DFT results

tetragonal Li₃NbO₄ [I4/mmm], under 3 GPa pressure by PBEsol => minimum optical phonon frequency ω_min at the Γ point (imaginary modes negative) -71.11 1/cm
orthorhombic PbZn₃SSe₃ [Pmm2], in the PbCd₃SSe₃ lattice by r2SCAN => minimum optical phonon frequency ω_min at the Γ point (imaginary modes negative) -84.11 1/cm, mean clamped-ion dielectric constant 6.687, directionally averaged long-wavelength refractive index 2.586
Cu3Au-type Pt₃Mg by AM05 => minimum optical phonon frequency ω_min at the Γ point (imaginary modes negative) 123.5 1/cm
trigonal In₇Sn₂ [P-31m], under biaxial strain of +1.6% in the (11-20) plane by r2SCAN => minimum optical phonon frequency ω_min at the Γ point (imaginary modes negative) 25.43 1/cm
Ca2P2O7 [C2/m] by AM05 => minimum optical phonon frequency ω_min at the Γ point (imaginary modes negative) 43.21 1/cm
orthorhombic SnSe [Fmm2], under 4 GPa pressure by rVV10 => minimum optical phonon frequency ω_min at the Γ point (imaginary modes negative) 39.83 1/cm
CdGa2S4 [P-42m] by HSE03 => minimum optical phonon frequency ω_min at the Γ point (imaginary modes negative) 73.42 1/cm
orthorhombic CdHg₂ZnTeS₃ [Amm2] by GAM => minimum optical phonon frequency ω_min at the Γ point (imaginary modes negative) 21.02 1/cm
monoclinic InAlTe₃ [P2₁/m], in the BiAlTe₃ lattice by r2SCAN => minimum optical phonon frequency ω_min at the Γ point (imaginary modes negative) 18.87 1/cm
FeGa [Cmcm] by r2SCAN (remark: not the ground state) => minimum optical phonon frequency ω_min at the Γ point (imaginary modes negative) 77.13 1/cm
CuHg2InS4 [Cm], on the lattice of CuHg2InSe4 by MACE-MPA-0 (machine-learned potential) (remark: doubtful: this method may have relaxed the cell to another structure than the given one) => minimum optical phonon frequency ω_min at the Γ point (imaginary modes negative) 26.96 1/cm
orthorhombic ordered Si₀.₃₇₅Ge₀.₆₂₅ [Pmm2] by PBEsol => minimum optical phonon frequency ω_min at the Γ point (imaginary modes negative) 75.23 1/cm
MgO2 [Pa-3], -2% biaxial strain in the (001) plane by PBEsol => minimum optical phonon frequency ω_min at the Γ point (imaginary modes negative) 211.7 1/cm, lattice thermal conductivity at 300 K, averaged over x, y and z 36.58 W/(m K), Tr(κL)/3 at 300 K with zero isotopic mass variance 38.48 W/(m K)
rhombohedral Zn₃GaAlO₆ [R3m] by MACE-MPA-0 (machine-learned potential) => minimum optical phonon frequency ω_min at the Γ point (imaginary modes negative) 63.66 1/cm
tetragonal BeZnGeSiAs₄ [I-4] by r2SCAN => minimum optical phonon frequency ω_min at the Γ point (imaginary modes negative) 99.58 1/cm
rhombohedral InGaZnO₄ [R3m] by PBEsol => minimum optical phonon frequency ω_min at the Γ point (imaginary modes negative) 87.82 1/cm
SiC [I212121], -1% biaxial strain in the (001) plane by r2SCAN => minimum optical phonon frequency ω_min at the Γ point (imaginary modes negative) 253.2 1/cm
monoclinic Be₄Si₃CN₈ [C2], -2.4% [001] uniaxial strain by r2SCAN => minimum optical phonon frequency ω_min at the Γ point (imaginary modes negative) 200.7 1/cm, mean clamped-ion dielectric constant 4.290, directionally averaged long-wavelength refractive index 2.071
tetragonal Pt₅Au [P4/mmm] by HSE06 => minimum optical phonon frequency ω_min at the Γ point (imaginary modes negative) 39.09 1/cm
hexagonal Cs₂Ag₂SeTe [P-6m2] by MACE-MPA-0 (machine-learned potential) => minimum optical phonon frequency ω_min at the Γ point (imaginary modes negative) 30.67 1/cm
tetragonal LiBiF₄ [I4₁/amd] by HSE06 => minimum optical phonon frequency ω_min at the Γ point (imaginary modes negative) -161.0 1/cm
rhombohedral WRu₃Si₄ [R3], in the WRu₃Ge₄ lattice by r2SCAN => minimum optical phonon frequency ω_min at the Γ point (imaginary modes negative) 122.3 1/cm
tetragonal CdSnAs₂ [P-4m2], under biaxial strain of +1.2% in the (001) plane by PBEsol => minimum optical phonon frequency ω_min at the Γ point (imaginary modes negative) 41.48 1/cm, lattice thermal conductivity at 300 K, averaged over x, y and z 9.135 W/(m K), lattice thermal conductivity κ⊥ (normal to c) at 300 K 9.724 W/(m K), lattice thermal conductivity parallel to c (300 K) 7.958 W/(m K), Tr(κL)/3 at 300 K with zero isotopic mass variance 9.368 W/(m K); vs measured: unstrained CdSnAs2 (I-42d): thermal conductivity = 6 W/(m K) (polycrystal, 98% dense, 295 K, less the electrons' part, steady state and laser flash), thermal conductivity = 4 W/(m K) (298 K); unstrained CdSnAs2 (chalcopyrite, I-42d): thermal conductivity = 4 W/(m K) (300 K)
tetragonal Co₂Pt₂IrAl [P4mm] by r2SCAN => minimum optical phonon frequency ω_min at the Γ point (imaginary modes negative) 75.48 1/cm